Calculations on Cu2 Ni5 Sn1 in I4/mmm with SevenNet-0 (machine-learned potential) yield a bulk modulus of 176 GPa.
With DFT-PBEsol, we obtain for O5 Sc2 Se1 in Aem2 (remark: doubtful: it includes the strain energy of another functional's geometry) a formation energy of -2.49 eV per atom.
Calculations on Mg2LaSi2 in P4/mmm with vdW-DF2 yield a density of states within about 0.2 eV of the Fermi level of 0.362 states/eV per atom.
Calculations on Co2 Fe6 Mn1 Ni1 in I4mm (I4mm order with 71% unlike pairs) with PET-OMat-S (machine-learned potential) yield a volume of 11.4 Å³ per atom.
Calculations on Co2 Ni2 Ru1 Si10 in R3m with DFT-HSE06 yield a theoretical band gap of 0.00 eV.
Calculations on Al3 Ni2 in P-3m1 (on the lattice of Rh2Al3) with DFT-PBEsol yield a bulk modulus of 81 GPa.
Calculations on Hf3 S1 Se5 in P31m with rev-vdW-DF2 yield a lowest optical phonon at the zone centre (negative if imaginary) of 54.82 cm⁻¹.
With r2SCAN+D3(BJ)-ATM, we obtain for C7H5Br2NO2 in P-1 (at 1 GPa) a volume of 11.3 Å³ per atom. Experiment gives C7H5Br2NO2 (P-1) at ambient pressure a volume of 12.35 Å³/atom (293 K, diffraction).
With MS2, we obtain for Cs2 H1 I1 in P4/mbm (+1% biaxial strain in the (001) plane) a hole mass (harmonic mean over directions) of 3.777 m_e, an energy relative to the unstrained cell of 0.527 meV/atom and a mean in-plane stress, positive in tension of 0.210 GPa.
Calculations on PtAl in R-3m with r2SCAN-L yield a density of states within about 0.2 eV of the Fermi level of 0.350 states/eV per atom and a mean Fermi velocity of 8.577 10⁵ m/s.
Calculations on N3 Nb2 Ta1 in R32 with PET-MAD-S 1.6 (machine-learned potential) yield a shear modulus (Hill average) of 209.7 GPa, a Young's modulus (Hill average) of 495.8 GPa, an elastic constant C11 of 511.5 GPa, an elastic constant C12 of 134.2 GPa, an elastic constant C13 of 100.4 GPa and an elastic constant C33 of 656.3 GPa.
With PET-OMAD-S (machine-learned potential), we obtain for As2 Cd1 La1 Li1 in P3m1 a formation energy of -0.90 eV per atom.
Calculations on Bi4 Ga7 P2 Sb1 in R3m with DFT-HSE06 (remark: doubtful) yield a theoretical band gap of 0.26 eV.
Calculations on Al8 C2 O1 S7 in Cm (-1.5% biaxial strain in the (010) plane) with MS-PBEl yield a theoretical smallest direct gap of 2.764 eV.
Calculations on Cd3 Hg1 Se5 Sn1 in R3m with DFT-PBEsol yield a theoretical band gap of 0.00 eV.
With v2-sregTM, we obtain for Ca2 Hg1 O3 in P-3m1 a theoretical smallest direct gap of 1.736 eV.
With DFT-HSE06, we obtain for Be2HgZnTeSe3 in Cm (-1.6% biaxial strain in the (001) plane) a theoretical smallest direct gap of 1.507 eV.
Calculations on TiRuPtZn in I-4m2 (on the lattice of TiCoPtZn) with DFT-PBEsol yield a theoretical band gap of 0.00 eV.
Calculations on Cu1 F6 Ge1 in R-3 (on the lattice of CuSiF6) with PBEsol+DMFT yield a largest lasting moment of a d shell in the paramagnet of 0.958 μB and a largest instantaneous moment of a d shell of 0.981 μB.
Calculations on double perovskite tricalcium tungstate (at 4.5 GPa) with PET-MAD-S 1.6 (machine-learned potential) yield a volume of 12.4 Å³ per atom. Experimentally, Ca3WO6 (P21/c) at ambient pressure has a volume of 12.91 Å³/atom (diffraction).
Calculations on thallium(I) hexafluoroantimonate (TlSbF6) in R-3m (started as R-3m) with DFT-HSE06 yield a volume of 18.1 Å³ per atom.
Calculations on Ru1 Sc1 Zn5 in P4/mmm (-1.2% biaxial strain in the (001) plane) with DFT-PBEsol yield a density of states within about 0.2 eV of the Fermi level of 0.591 states/eV per atom, an energy relative to the unstrained cell of 1.073 meV/atom and a mean in-plane stress, positive in tension of -0.855 GPa.
With DFT-HSE06, we obtain for Ba1 In1 Sr1 Zn6 in P-3m1 (P-3m1 order with 0% unlike pairs) (remark: doubtful: it includes the strain energy of another functional's geometry) an energy relative to the P3m1 order of -3.315 meV/atom.
With DFT-PBEsol, we obtain for Fr2 H6 Ti1 in P-3m1 a hole mass (harmonic mean over directions) of 0.704 m_e, a shear modulus (Hill average) of 8.90 GPa, a Young's modulus (Hill average) of 22.02 GPa, an elastic constant C11 of 33.47 GPa and an elastic constant C12 of 11.54 GPa.
With DFT-HSE06, we obtain for N1 Nb1 Sn3 in Pm-3m (remark: doubtful: it includes the strain energy of another functional's geometry) a formation energy of 0.76 eV per atom.
Calculations on BaSrPb2S4 in P2/m with PET-MAD-S 1.6 (machine-learned potential) yield a bulk modulus of 50 GPa.
Calculations on lutetium sesquisulfide (Lu2S3) in Pnma (+1% uniaxial strain along [001]) with DFT-PBEsol yield a theoretical smallest direct gap of 0.462 eV.
Calculations on AuAgBr5 in C2/m (+1.6% biaxial strain in the (100) plane, other dimensions held) with vdW-DF-cx yield a density of states within about 0.2 eV of the Fermi level of 0.557 states/eV per atom.
Calculations on Ag2 Ga2 S1 Te3 in P1 (P1 order with 67% unlike pairs) with DFT-r2SCAN yield a volume of 28.1 Å³ per atom.
Calculations on Sb1 V1 Zr1 in I4/mmm with PET-MAD-S 1.6 (machine-learned potential) (remark: without LO-TO splitting) yield a highest zone-center phonon frequency of 263 cm⁻¹.
With DFT-r2SCAN, we obtain for Ni1 V1 in I4_1/amd a net magnetic moment of 0.78 μB per atom.
With DFT-PBEsol, we obtain for Mo1 Nb2 P5 Ta2 in P-6m2 (P-6m2 order with 0% unlike pairs) a density of states within about 0.4 eV of the Fermi level of 0.303 states/eV per atom and an energy relative to the P-6m2 order with 13% unlike pairs of -2.748 meV/atom.